DFT results

## Bi₂O₂Se (I4/mmm)
DFT (r2SCAN) results
energy of formation: -1.0 eV per atom
observed: formation enthalpy -438 kJ/mol (give or take 0.035, at 298 K, from decomposition pressures)

## PdF₂ (palladium fluoride) (Pbca)
hybrid DFT (HSE06) results
calculated band gap: 2.9 eV

## Se₁₃Ta₁₀Te₅ (Cmc2₁)
r2SCAN+rVV10, with faces that a learned potential relaxed and DFT didn't results
formation energy of a 5 nm particle, from slabs that a learned potential relaxed and DFT didn't: -0.614 eV per atom

## Pb₄ZrTiO₁₂ (lead zirconium titanium oxide) (P2₁/c)
r2SCAN+rVV10 results
net moment: 0.0 μB per atom